DFT results

Measurements on Rh (Fm-3m) at ambient pressure find a volume of 13.75 Å³/atom (diffraction). With MEAM (force field), we obtain for face-centered cubic Rh (pressure: 5 GPa) a volume of 13.5 Å³/atom.
Calculations on In3B2P3Sb2 (space group R3m) (pressure: 4 GPa) with PET-OMAD-S (machine-learned potential) yield a volume of 20.3 Å³/atom.
Calculations on W2TiMoSe8 (space group Pmm2) (+2% biaxial strain in the (010) plane, other dimensions held) with r2SCAN+D3(BJ) yield a calculated band gap of 0.00 eV.
With LDA, we obtain for CoNiGeSi (space group Pmc21) a density of states within about 0.2 eV of the Fermi level of 0.340 states/eV per atom.
With HSE06@PBE, we obtain for BaGaBO3Cl2 (space group P63/m) a calculated smallest direct gap of 5.866 eV.
With GW (G₀W₀@PBE), we obtain for tetragonal perovskite PbTiO3 a calculated band gap of 3.38 eV.
With PBE, we obtain for SrPbZrTiO6 (space group Pmm2) (-3% axial strain in the [001] direction) (remark: doubtful) a mean electron mass of 0.79 m_e.
With PBEsol, we obtain for TiNbMoSi6 (space group P2) (+2.25% biaxial strain parallel to (001)) a density of states within about 0.2 eV of the Fermi level of 0.341 states/eV per atom, an energy relative to the unstrained cell of 18.70 meV/atom and a mean in-plane stress, positive in tension of 9.444 GPa.
Experiment gives Ag (Fm-3m) a transverse speed of sound of 1.61 km/s (polycrystal, 295 K) and a Debye temperature of 210 K (fcc, at T near the Debye temperature, x-ray diffraction). Calculations on 3C-Ag with PBEsol yield a transverse speed of sound in a polycrystal of 1.792 km/s and an elastic Debye temperature of 235.6 K.
With LDA, we obtain for HfTlAlBi2 (space group P-4m2) (-2.4% biaxial strain parallel to (100)) a density of states within about 0.2 eV of the Fermi level of 0.696 states/eV per atom.
Calculations on Ba2HfCrO6 (space group P4/mmm) with PBE yield a net moment of 0.20 μB/atom.
Calculations on TiNiCu (space group I4mm) (+2% axial strain in the [110] direction) with PET-OMat-S (machine-learned potential) yield an energy relative to the unstrained cell of 3.786 meV/atom and a uniaxial stress, positive in tension of 4.718 GPa.
With r2SCAN, we obtain for Pb2TiSnO6 (space group P4/mmm) an energy of formation of -2.07 eV/atom.
Calculations on Cd2SSe (space group Cm) with r2SCAN yield an energy of formation of -0.77 eV/atom.
With PBEsol, we obtain for W2MoSi6 (space group C222) (-0.5% biaxial strain parallel to (001)) a longest distance from W to its first shell of neighbours of 2.647 Å and a strain normal to the (001) plane of 0.324 %.
With revPBE, we obtain for GaSn3 (space group Fm-3m) a density of states within about 0.2 eV of the Fermi level of 0.664 states/eV per atom.